Simulation summary

formula  symmetry  system  method  calculated bandgap [eV]  measured
rutile ruthenium oxide  -  +3% shear deformation between [110] and [001]  TPSS  0.00  unstrained RuO2 (P42/mnm): band gap = 0 eV (a metal, no gap)
CuInSi2O6  R3  -  HSE  2.12  -
FeC4O4  Ibam  -  HSE  3.18  -
Pt3Pd3V2  Fmmm  -  HSE  0.00  -